Calculated properties

Sn4InMg2Cu9Te16 (P-4, no. 81)
functional: r²SCAN+rVV10
calculated bandgap energy: 0.00 eV

WNb7IrTi7La8O48 (P1, no. 1)
functional: r²SCANh
calculated bandgap energy: 1.84 eV

OsRu3P4 (Pm, no. 6)
functional: HSE06
calculated bandgap energy: 0.00 eV

monoclinic Gd2O3 (C2/m, no. 12)
functional: HSE06
calculated bandgap energy: 5.29 eV
measured: optical gap 5.1 eV (roughly, at an unstated temperature, by electron energy-loss spectroscopy, on a thinned polycrystal)